Simulation summary

When Cs2AgIBr2 [Pnma] is calculated with HSEsol, the calculated band gap E_g is 3.65 eV. In the lab, it shows a band gap of 3.53 eV (powder, UV-vis absorption). We ran r2SCAN+U+rVV10 on Rb3Mn2F9 [C2] and found that its V/N is 15.0 Å3/atom. We ran DFT-r2SCAN on PTeO4F [P4/n] and found that its electronic contribution to the dielectric constant from r2SCAN is 3.09. We ran r2SCAN+U on SrLaFeGeO6 [Cm] and found that its calculated band gap E_g is 2.45 eV. When CuCd2(PO4)2 [P-1] is calculated with DFT-r2SCAN, the V/N is 12.6 Å3/atom. In experiments on it, the volume is 12.51 Å³/atom (295 K, diffraction). When CsKP2S6 [C2] is calculated with DFT-HSE06, the calculated band gap E_g is 3.75 eV. We ran r2SCAN+U on VMoO3 [R3c] and found that its max. atomic moment is 1.63 μ_B, its magnetization is 0.00 T and its E(lowest non-FM order) − E(FM) is -93 meV per magnetic atom. We ran DFT-r2SCAN on NaCu3V4O12 [Im-3] and found that its max. atomic moment is 0.50 μ_B, its magnetization is 0.00 T and its absolute value of the spin polarization at E_F is 100 %. We ran DFT-r2SCAN on Cr5B3 [I4/mcm] and found that its net magnetization is 0.00 μ_B/atom. When NaYSe2 [R-3m] is calculated with DFT-r2SCAN, the E_f is -2.00 eV atom⁻¹. When Li2AuSn2 [I41/amd] is calculated with DFT-r2SCAN, the E_f is -0.47 eV atom⁻¹. When aluminum orthophosphate [Fddd] is calculated with an optimally tuned hybrid, the calculated band gap E_g is 10.68 eV. When AlPO4 (phase not stated) is measured, the optical gap is 8.1 eV. When W2FeB2 [Immm] is calculated with DFT-r2SCAN, the E_f is -0.36 eV atom⁻¹. When lutetium oxychloride [Pmmn] is calculated with rev-vdW-DF2, the net magnetization is 0.00 μ_B/atom. We ran DFT-r2SCAN on PuAsS [P4/nmm] and found that its V/N is 21.4 Å3/atom. We ran rev-vdW-DF2 on antimony selenoiodide [Pnma] and found that its V/N is 31.8 Å3/atom. When it is measured, the volume is 31.15 Å³/atom (diffraction). When copper magnesium tin selenide [I-42m] is calculated with DFT-r2SCAN, the mass density is 5.07 g/cm³, the signed distance to the hull of all other phases (positive above) is 18 meV per atom and the cohesion energy is 3.47 eV atom⁻¹. In experiments on it, the density is 5.188 g/cm³ (tetragonal, directly measured density). When PrMn2As3O12 [P3] (double counting: following, kelvin: 600) is calculated with PBEsol+DMFT at 600 K, paramagnetic (remark: 4f levels left out; 4f moments left out), the charge gap of the paramagnetic DMFT solution is 2.2 eV, the largest PM-state long-lived site magnetic moment along one axis calculated with DMFT is 4.8 μ_B and the maximum DMFT instantaneous local moment √⟨m_z²⟩ is 4.85 μ_B. When Fe2As [Pbcm] is calculated with DFT-r2SCAN, the net magnetization is 0.00 μ_B/atom. We ran DFT-HSE06 on SiBr2F2 [Fmm2] and found that its net magnetization is 0.00 μ_B/atom. When RbAuZnSb2 [P42/mmc] is calculated with r2SCAN+rVV10, the V/N is 28.1 Å3/atom. We ran DFT (LDA) on SmBi3 [Pm-3m] (compare: mixture) (remark: 4f levels left out) and found that its volume in the local-density approximation is 28.57 Å3/atom and its energy of formation ΔE_f (DFT-LDA) is -0.463 eV atom⁻¹. When InCr3S6 [R3] is calculated with DFT-r2SCAN, the E_f is -0.94 eV atom⁻¹. We ran rev-vdW-DF2 on Cd2ZnTe3 [R3m] and found that its E_f is -0.38 eV atom⁻¹. We ran DFT-r2SCAN on Mn9Ga7Ge4 [P4mm] and found that its max. atomic moment is 3.59 μ_B, its magnetization is 0.16 T, its absolute value of the spin polarization at E_F is 15 % and its E(lowest non-FM order) − E(FM) is -73 meV per magnetic atom. When Cu2GaBS4 [I-42m] is calculated with DFT-r2SCAN, the E_f is -0.54 eV atom⁻¹. We ran r2SCAN+D4 on TiGeTe2Se [Pnma] and found that its V/N is 27.5 Å3/atom. When CaCo2Ni3P3 [Cmcm] is calculated with DFT-r2SCAN, the V/N is 12.8 Å3/atom. We ran DFT-PBE on lithium vanadyl silicate [P4/nmm] and found that its V/N is 10.3 Å3/atom. Experimentally, Li2VSiO5 (P4/nmm) has a volume of 9.98 Å³/atom (293 K, diffraction). When Co7Be3B8 [P6/mmm] is calculated with DFT-r2SCAN, the max. atomic moment is 0.80 μ_B, the magnetization is 0.00 T, the absolute value of the spin polarization at E_F is 0.0 % and the E(lowest non-FM order) − E(FM) is -7 meV per magnetic atom. We ran r2SCANh on silver diphosphide [P21/c] and found that its calculated smallest direct gap is 1.37 eV, its mass density is 4.97 g/cm³ and its signed distance to the hull of all other phases (positive above) is -5 meV per atom. Measurements on AgP2 (P21/c) find a density of 5.01 g/cm³. When delafossite copper tantalum nitride [R-3m] is calculated with DFT-HSE06, the calculated band gap E_g is 1.53 eV. In the lab, CuTaN2 (R-3m) shows a band gap of 1.5 eV (delafossite, powder, diffuse reflectance).